Calculated properties

* RbCl2 in C2/m: DFT-PBEsol (remark: without LO-TO splitting) top optical phonon 364 cm⁻¹
* HfVAl2 in I4/mmm: HISS (remark: without LO-TO splitting) top optical phonon 331 cm⁻¹
* TaNb2Sb3 in Imm2: SevenNet-l3i5+D3(BJ) (machine-learned potential) (remark: without LO-TO splitting) top optical phonon 230 cm⁻¹
* Ir-Pt-Sn compound IrPtSn₄ in P4/mmm, tetragonal, +1.6% biaxial strain parallel to (001): PET-OMat-S (machine-learned potential) (remark: without LO-TO splitting) top optical phonon 166 cm⁻¹
* hcp Ir in P6₃/mmc, hexagonal: DFT-r2SCAN (remark: without LO-TO splitting) top optical phonon 199 cm⁻¹
* GaAlAsSb in Pmc2₁, orthorhombic: PBEsol+D3(BJ) (remark: without LO-TO splitting) top optical phonon 363 cm⁻¹
* scheelite LuNbO₄, +0.5% biaxial strain parallel to (001): DFT-r2SCAN (remark: without LO-TO splitting) top optical phonon 794 cm⁻¹
* copper indium germanide (Cu₃In₂Ge) in P6/mmm, hexagonal, in the unit cell of Ni₃In₂Ge: MACE-MPA-0 (machine-learned potential) (remark: without LO-TO splitting) top optical phonon 270 cm⁻¹
* PtPdCd in C2/m: DFT-r2SCAN (remark: without LO-TO splitting) top optical phonon 190 cm⁻¹
* TiNH in F4̄3m, cubic: DFT-r2SCAN (remark: without LO-TO splitting) top optical phonon 1132 cm⁻¹
* Mo2N in I41/amd: DFT-HSE06 (remark: without LO-TO splitting) top optical phonon 661 cm⁻¹
* Al₄PAs₂Sb in R3m, rhombohedral, under 3 GPa pressure: DFT-PBEsol (remark: without LO-TO splitting) top optical phonon 440 cm⁻¹
* ScVB4 in P6/mmm: DFT-r2SCAN (remark: without LO-TO splitting) top optical phonon 854 cm⁻¹
* beryllium copper gallium sulfide (Be₂CuGaS₄) in I4̄2m, tetragonal: DFT-r2SCAN (remark: without LO-TO splitting) top optical phonon 557 cm⁻¹
* rubidium indium selenide (RbInSe) in Cmcm, orthorhombic, uniaxial strain ε = -1% along [010]: MACE-MPA-0 (machine-learned potential) (remark: without LO-TO splitting) top optical phonon 163 cm⁻¹
* Pd2CuSn4 in R-3m: DFT-HSE06 (remark: without LO-TO splitting) top optical phonon 210 cm⁻¹
* barium tin oxide (Ba₂SnO₄) in P2₁/m, monoclinic, under 4 GPa pressure: DFT-r2SCAN (remark: without LO-TO splitting) top optical phonon 695 cm⁻¹
* Nb-In compound Nb₅In in P4/mmm, tetragonal, +1.2% biaxial strain parallel to (001): DFT-r2SCAN (remark: without LO-TO splitting) top optical phonon 222 cm⁻¹
* InAl₃AsSb₃ in R3m, rhombohedral: DFT-HSE06 (remark: without LO-TO splitting) top optical phonon 339 cm⁻¹
* GaAl2As2P in Cm: PET-OMat-S (machine-learned potential) (remark: without LO-TO splitting) top optical phonon 407 cm⁻¹
* SrLaAu2P2 in P-3m1: DFT-HSE06 (remark: without LO-TO splitting) top optical phonon 255 cm⁻¹
* Co-Ti-Mn compound Co₄Ti₃Mn in Im3̄m, cubic: DFT-PBEsol (remark: without LO-TO splitting) top optical phonon 312 cm⁻¹
* magnesium tin mercury sulfide (MgSnHg₂S₄) in I4̄2m, tetragonal: DFT-r2SCAN (remark: without LO-TO splitting) top optical phonon 326 cm⁻¹
* molybdenum oxide (MoO₃) in P6₃, hexagonal, +2.4% biaxial strain parallel to (101̄0): DFT-r2SCAN (remark: without LO-TO splitting) top optical phonon 980 cm⁻¹ [measured: unstrained MoO3 (orthorhombic alpha, Pnma): highest zone-centre phonon = 996 cm⁻¹ (300 K, micro-Raman)]
* Zr₄GaSiC₂ in P6̄m2, hexagonal: HSE03 (remark: without LO-TO splitting) top optical phonon 575 cm⁻¹
* Ti-Ta-In compound Ti₃TaIn₂ in P4/mmm, tetragonal, under 7.5 GPa pressure: DFT-PBEsol (remark: without LO-TO splitting) top optical phonon 268 cm⁻¹
* Nb-Ti-Mo compound Nb₄Ti₂Mo₃ in P3̄m1, trigonal: DFT-PBEsol (remark: without LO-TO splitting) top optical phonon 250 cm⁻¹
* silver indium telluride (AgInTe₂) in P4̄m2, tetragonal: DFT-PBEsol (remark: without LO-TO splitting) top optical phonon 171 cm⁻¹ [measured: AgInTe2 (I-42d): highest zone-centre phonon = 168 cm⁻¹ (far-infrared reflectivity)]
* Cd₂Be₄S₅Se in R3m, rhombohedral: PET-OMAD-S (machine-learned potential) (remark: without LO-TO splitting) top optical phonon 635 cm⁻¹
* BaNi2P2 in I4/mmm, +3.6% biaxial strain in the (001) plane: DFT-r2SCAN (remark: without LO-TO splitting) top optical phonon 319 cm⁻¹
* orthorhombic LaInO3 in Pnma, -1.5% uniaxial strain along [100]: DFT-PBEsol (remark: without LO-TO splitting) top optical phonon 598 cm⁻¹
* beryllium zinc telluride (BeZnTe₂) in P3m1, trigonal, -0.75% biaxial strain parallel to (0001): DFT-PBEsol (remark: without LO-TO splitting) top optical phonon 466 cm⁻¹